Simulation summary

## PtCuSn2 (#58)
LDA results
N(E) within ~0.2 eV of EF: 0.365 states/eV per atom

## GeZrO4 (#65), (0 1 0) face, slab thickness = 6.7 Å
PBE results
remark: doubtful: it includes the strain energy of another functional's geometry
surface energy γ: 0.72 J/m^2

## PbBrI (#160), 2D form, 2L
rev-vdW-DF2 results
avg. NN distance rNN: 3.127 angstrom
height difference Δz between the highest and lowest atoms: 10.34 angstrom
mean spacing of neighbouring layers: 6.739 angstrom

## Fe3Co, (010)-oriented film, film thickness ~8 Å, {110}-oriented with respect to the parent cubic axes, Mn in place of the outermost Co
PBE results
net magnetic moment μ: 2.52 Bohr magnetons per atom

## TaNbAsP (#44), (0 1 0) face, slab thickness = 6.8 Å
revPBE results
vacuum work function: 4.66 eV

## GeSiO4 (P21/c), (010) surface, 4.4 Å film
PBE results
avg. NN distance rNN: 1.752 angstrom
film thickness t from the outermost nuclear positions: 4.062 angstrom
minimum interatomic distance: 1.711 angstrom

## In4AlSb5 (#82)
PBE results
calculated band gap Eg: 0.00 eV

## W2MoSi6 (Fmmm), (001) surface, 20.4 Å film
PBEsol results
vacuum work function: 4.37 eV

## Ta3MoS8 (Cm)
LDA results
remark: doubtful: it includes the strain energy of another functional's geometry
formation energy per atom: -1.20 eV/atom

## Hf2ZrTiO8 (I-4), neutral Ti interstitial, 24-atom cell, from the pure elements
revTPSS results
remark: doubtful: it includes the strain energy of another functional's geometry
formation energy E_f: 1.18 eV

## InGaS3 (#161)
HSE06@PBE results
calculated band gap Eg: 1.25 eV
lab value: InGaS3 (P61): band gap = 2.73 eV (imaging spectroscopic ellipsometry)

## Ta2NbCN2 (#38), (0 1 0) face, slab thickness = 18.3 Å
LDA results
N(E) within ~0.2 eV of EF: 0.372 states/eV per atom

## A-type La2O3, P_{O} (4-fold site), 5.56% P-doped
r²SCAN results
net magnetic moment of the simulation cell (spin only): 1 Bohr magnetons
maximum spin magnetic moment on a single atom: 0.451 Bohr magnetons

## MgCdZn2O4 (#156)
MACE-MPA-0 (machine-learned potential) results
K0: 110 GPa

## Fe3Co2 (Fmmm)
PBEsol results
net magnetic moment μ: 2.12 Bohr magnetons per atom

## Mg3SSe2 (#156), (11-20) face, slab thickness = 6.2 Å
PET-OMAD-S (machine-learned potential) results
surface energy γ: 0.54 J/m^2

## Cd2MgZnS3Te (#6), neutral S_{i}, cell size N_atoms = 32
HSE06 results
calculated largest eigenvalue gap in the neighborhood of the Fermi level: 1.809 eV
calculated electronic gap between occupied and empty levels: 1.809 eV

## GaTeCl (#58), 2D form, 3L
r2SCAN+D3(BJ)-ATM results
calculated band gap Eg: 2.60 eV

## Mn2SSe (#156), (11-20) face, slab thickness = 4.0 Å
PBEsol results
remark: not the ground state
net magnetic moment μ: 2.50 Bohr magnetons per atom

## CdCoO2 (#166)
PBEsol results
unit-cell parameter a: 3.065 angstrom
c-axis length: 16.10 angstrom
crystal density: 7.732 g/cc
avg. NN distance rNN: 2.171 angstrom
minimum interatomic distance: 2.117 angstrom

## GeSi5 (#164), In_{Ge}, 1-in-8 replacement
PET-OMat-S (machine-learned potential) results
substitution energy: 1.28 eV

## InGaSe2, sheet
r²SCAN results
remark: doubtful
VBM depth below vacuum: 6.29 eV

## Li4TaBiV2O12 (#146)
r²SCAN results
remark: doubtful: it includes the strain energy of another functional's geometry
formation energy per atom: -2.32 eV/atom

## alpha-cristobalite SiO2 (P41212), (001) surface, 10.7 Å film
HSEsol results
VBM depth below vacuum: 9.39 eV
lab value: SiO2 (amorphous): ionisation energy = 9.4 eV